Calculations on a nanosheet of GeSb₂SeTe₃ (strained +2.4% along both in-plane axes) with DFT (PBE) (remark: doubtful: so small a gap may close between the k-points) yield a calculated VBM–CBM gap of 0.04 eV.
With r2SCAN+rVV10, we obtain for MoCl₆ (Im3̄m) a V/N of 33.9 A^3/atom.
With DFT-LDA, we obtain for SnCdO₂ (Cm) an effective mass of electrons of 0.18 m_0.
Calculations on TaWCN (Cm) with LAK yield a calculated VBM–CBM gap of 0.00 eV.
Calculations on Ni₂CuSn (P4/mmm) (ordered, space group P4/mmm, 67% unlike pairs) with PET-OMat-S (machine-learned potential) yield a V/N of 13.4 A^3/atom. Measurements on Ni2CuSn (Fm-3m) find a volume of 13.05 Å³/atom (diffraction).
With DFT (PBE), we obtain for a nanosheet of LiBiCl₄ (strained +1.5% along both in-plane axes) (remark: doubtful: the result may have an error that comes from the set-up or the analysis) a largest Cl–ligand distance in the first coordination shell of 2.813 angstrom.
With r2SCAN+rVV10, we obtain for TiMo3S4Se4 (Pmm2) (+3% biaxial strain in the (010) plane) (remark: doubtful: the average over energy may be far from the value at the Fermi level itself, and can even change the other way) a density of states within about 0.4 eV of the Fermi energy of 0.304 states/eV per atom.
With HSEsol, we obtain for rutile stannic oxide (P4₂/mnm) a calculated VBM–CBM gap of 2.76 eV. As measured, SnO2 (P42/mnm) has a band gap of 3.6 eV (tetragonal).